DFT results

SrGe$_4$O$_9$ in C2; DFT (r2SCAN); K$_0$: 128 GPa
ordered CuBSe$_{1.5}$S$_{0.5}$ in C2; DFT (r2SCAN); κ$_{lat}$ along the a axis at room temperature from the phonon Boltzmann equation in r2SCAN: 7.51 W m-1 K-1; lattice thermal cond. κ$_{latt}$ ∥ b (T = 300 K, r2SCAN, Boltzmann eq.): 6.80 W m-1 K-1; lattice thermal conductivity along the c axis at room temperature (BTE, r2SCAN): 6.82 W m-1 K-1; phonon mean free path at 50% cumulative lattice thermal conductivity at room temperature (BTE, r2SCAN): 123.8 nm; κ$_L$ (avg., isotopically pure, 300 K, r2SCAN-BTE): 7.19 W m-1 K-1; four-phonon contribution to the total scattering rate of heat-carrying phonons at room temperature (BTE, r2SCAN): 6.3 %
Y$_2$N in P-3m1; r2SCAN+rVV10, harmonic; lowest optical phonon frequency ω$_{opt}$(Γ) in r2SCAN (< 0 if imaginary): 132 cm-1; highest optical phonon frequency at the Gamma point calculated with r2SCAN without LO/TO splitting: 371 cm-1; minimum r2SCAN phonon frequency at cell-doubling zone-boundary points (negative if imaginary): -15 cm-1; frequency of the most unstable phonon mode in r2SCAN with van der Waals corrections (negative, or 0 if none is unstable): -15 cm-1; highest frequency in the r²SCAN phonon dispersion: 398 cm-1
Na2CuFeO4 in P2/m; r2SCAN+U; largest local moment: 3.71 Bohr magnetons; saturation magnetization: 0.00 T; magnitude of the spin polarisation of the Fermi-level density of states: 0.00 %; energy advantage of parallel spin alignment over the best alternative arrangement: -9 meV per magnetic atom
V$_5$MgO$_{12}$ in P1; Boltzmann equation in r2SCAN+U; relative contribution of phonon coherences to the lattice thermal conductivity at room temperature (BTE, r2SCAN+U): 24.11 %; mean fractional linewidth ⟨Γ/ω⟩ at room temperature from the r2SCAN+U phonon Boltzmann equation: 3.56 %
orthorhombic SiAs2 in Pbam; r2SCAN+rVV10; ΔH$_f$: -0.10 eV atom⁻¹ [expt.: formation enthalpy -11.1 kJ/mol (298 K, direct synthesis drop calorimetry)]
wurtsalt ZnZrN2 in P3m1; hybrid DFT (HSE06); calculated direct gap E$_g$^dir: 3.94 eV
In$_5$Mg$_7$ in C2/m; DFT (r2SCAN); calculated density: 4.48 g/cm³; signed distance to the hull of all other phases (positive above): 46 meV/atom; cohesive energy: 2.08 eV atom⁻¹; density of states at the Fermi energy: 0.38 per eV per atom